{"compound": "Ca3Mg4", "space_group": "I4/mmm", "system": "(1 0 1) surface, 3.7 Å thick film", "method": "WC", "calculated band gap [eV]": 0.0}
{"compound": "Pb3SnSe3Te", "space_group": "P4mm", "system": "(1 1 0) surface, 9.4 Å thick film", "method": "WC", "remark": "doubtful: it includes the strain energy of another functional's geometry", "surface energy [J/m²]": 0.3}
{"compound": "Ba3SiI2", "space_group": "Fddd", "system": "(0 1 0) surface, 6.9 Å thick film", "method": "hybrid DFT (HSE06)", "surface energy [J/m²]": 0.3}
{"compound": "MgPd7Sb2As2", "space_group": "C2/m", "system": "neutral B interstitial, 48-atom cell", "method": "hybrid DFT (HSE06)", "density of states within about 0.4 eV of the Fermi level [states/eV per atom]": 0.326}
{"compound": "CaFeO3", "space_group": "Pnma", "system": "(1 0 0) surface, 10.5 Å thick film", "method": "DFT (PBEsol)", "calculated band gap [eV]": 0.0}
{"compound": "ordered In0.5Ga0.5As", "space_group": "P-4m2", "system": "neutral missing Ga atom (v_Ga), 32-atom cell, μ_i = μ_i(pure element)", "method": "DFT (PBEsol)", "formation energy [eV]": 3.1}
{"compound": "ScSeS", "space_group": "P-1", "system": "(1 0 0) surface, 7.4 Å thick film", "method": "HSE12", "remark": "doubtful: it includes the strain energy of another functional's geometry", "surface energy [J/m²]": 0.7}
{"compound": "Sr2MgZn", "space_group": "P4/mmm", "system": "(110) surface, 8.2 Å film", "method": "PET-OMat-S (machine-learned potential)", "surface energy [J/m²]": 0.4}
{"compound": "ScSb3Se4Te2", "space_group": "P1", "system": "neutral Sb vacancy (site 3 of 3), 30-atom cell", "method": "r2SCAN+rVV10", "remark": "doubtful: the moment doesn't fit the electron count, so bands are partly filled on this k-mesh", "net spin moment of the cell [μB]": 0.646, "largest spin moment on one atom [μB]": 0.143}
{"compound": "Ti2Ru3Ni2Al3", "space_group": "C2/m", "system": "(1 1 0) surface, 8.0 Å thick film", "method": "SCAN+rVV10", "work function [eV]": 4.6}
{"compound": "LaAu4AgGa2", "space_group": "R-3m", "system": "(11-20) surface, 8.9 Å thick film", "method": "DFT (PBEsol)", "surface energy [J/m²]": 1.0}
{"compound": "MgZrZn2", "space_group": "Fm-3m", "system": "(1 1 0) surface, 11.5 Å thick film", "method": "HSEsol", "density of states within about 0.2 eV of the Fermi level [states/eV per atom]": 0.405}
{"compound": "MoCuAl10", "space_group": "P-1", "system": "neutral interstitial B (B_i), simulation box of 36 atoms", "method": "DFT (PBEsol)", "density of states within about 0.4 eV of the Fermi level [states/eV per atom]": 0.448}
{"compound": "SrFeO2Cl", "space_group": "C2/m", "system": "(0 1 0) surface, 7.8 Å thick film", "method": "PBEsol+DMFT", "remark": "not the ground state", "largest lasting moment of a d shell in the paramagnet [μB]": 4.703, "largest instantaneous moment of a d shell [μB]": 4.730}
{"compound": "MgCd7Se4Te4", "space_group": "P3m1", "system": "neutral missing Se atom (v_Se) (site 1 of 4), 48-atom cell, μ_i = μ_i(pure element)", "method": "DFT (PBEsol)", "formation energy [eV]": 2.7}
{"compound": "Sc4Au2CuGa", "space_group": "R-3m", "system": "(11-20) surface, 11.7 Å film", "method": "DFT (PBEsol)", "work function [eV]": 3.8}
{"compound": "TiTe2", "space_group": "P63mc", "system": "free-standing 2D crystal, 2-layer-thick film", "method": "TM", "work function [eV]": 4.9, "experimental value": "TiTe2 (1T-CdI2 type, P-3m1): work function 5.5 eV ((001) face, very-low-energy electron diffraction)"}
{"compound": "Ta6W5Mo", "space_group": "Immm", "system": "(0 1 0) surface, 20.4 Å thick film", "method": "hybrid DFT (HSE06)", "calculated band gap [eV]": 0.0}
{"compound": "NbRu5NiAl5", "space_group": "I-4m2", "system": "neutral interstitial N (N_i), 24-atom cell, μ_i = μ_i(pure element)", "method": "vdW-DF-cx", "remark": "doubtful: it includes the strain energy of another functional's geometry", "formation energy [eV]": 1.1}
{"compound": "ScPd4ZnGa2", "space_group": "Immm", "method": "DFT (LDA)", "density of states within about 0.4 eV of the Fermi level [states/eV per atom]": 0.391}
{"compound": "Co6Pd", "space_group": "R-3m", "system": "(11-20) surface, 5.0 Å thick film", "method": "DFT (PBEsol)", "work function [eV]": 4.5}
{"compound": "Mg6PtAg2", "space_group": "P-3m1", "system": "(10-10) surface, 12.2 Å thick film", "method": "MS-PBEl", "calculated band gap [eV]": 0.0}
{"compound": "Ti2Mo2CN", "space_group": "Imm2", "method": "PET-MAD-S 1.6 (machine-learned potential)", "volume [Å³ per atom]": 12}
{"compound": "ordered Cd0.75Zn0.25O", "space_group": "Cmmm", "system": "neutral Zn antisite on the Cd site (Zn_Cd) (site 1 of 2), 32-atom cell, μ_i = μ_i(pure element)", "method": "vdW-DF3-opt2", "remark": "doubtful: it includes the strain energy of another functional's geometry", "formation energy [eV]": -0.4}
{"compound": "CoBiAsO5", "space_group": "P-1", "system": "neutral Co antisite on the As site (Co_As), 32-atom cell, μ_i = μ_i(pure element)", "method": "DFT (PBEsol)", "formation energy [eV]": 1.9}
{"compound": "Mn2HfWO8", "space_group": "Cmmm", "system": "(0 1 0) surface, 7.0 Å thick film", "method": "r2SCAN+rVV10", "remark": "not the ground state", "ionization energy [eV]": 6.7}
{"compound": "ordered W0.4Mo0.6N", "space_group": "P-6m2", "system": "P at the N position (P_N) (site 1 of 3), doped with 6.67% phosphorus", "method": "DFT (PBEsol)", "density of states within about 0.4 eV of the Fermi level [states/eV per atom]": 0.492}
{"compound": "ordered ZnS0.2Te0.8", "space_group": "Imm2", "method": "r2SCAN+SOC", "remark": "doubtful: it includes the strain energy of another functional's geometry", "formation energy [eV per atom]": -0.6}
{"compound": "Zr2TiIr2RhIn3", "space_group": "Amm2", "method": "DFT (LDA)", "remark": "doubtful: it includes the strain energy of another functional's geometry", "energy of mixing from Zr3Ir2RhIn3 and Ti3Ir2RhIn3 in the P-62m structure [meV/atom]": 13.47}
{"compound": "Zn4Cd6SeSTe8", "space_group": "P1", "method": "mBEEF", "remark": "doubtful: it includes the strain energy of another functional's geometry", "energy of mixing from Zn2Cd3SeTe4 and Zn2Cd3STe4 in the Cm structure [meV/atom]": 0.170}
{"compound": "HfTiSi", "space_group": "P-62m", "system": "(10-10) surface, 6.0 Å thick film", "method": "r2SCAN+SOC", "density of states within about 0.2 eV of the Fermi level [states/eV per atom]": 1.311}
{"compound": "Ti2Ir", "space_group": "I4/mmm", "system": "(100) surface, 7.6 Å film", "method": "mBEEF", "work function [eV]": 3.8}